Comparing methods with experiment: volume

Th3P4-type La3S4: calculated: HSE06 23.64 Å³/atom; PBE0 23.65 Å³/atom; LDA 22.3 Å³/atom; PBE 23.88 Å³/atom; PBEsol 22.8 Å³/atom | lab: 23.52 Å³/atom (diffraction)
KSn(SO4)F (P-1): calculated: PBE0 17.5 Å³/atom; r2SCAN+rVV10 15.83 Å³/atom; r2SCAN 16.64 Å³/atom; HSE06 17.54 Å³/atom | lab: 16.49 Å³/atom (diffraction)
SrRuO3 (Pnma): calculated: PBE 12.42 Å³/atom; PBEsol 11.86 Å³/atom; HSE06 12.03 Å³/atom; r2SCAN 12.13 Å³/atom; SevenNet-l3i5 (machine-learned potential) 12.6 Å³/atom | lab: 12.08 Å³/atom (diffraction)
Pb2Ni(PO4)2 (P21/c): calculated: r2SCAN+U 13.35 Å³/atom | lab: 13.26 Å³/atom (293 K, diffraction)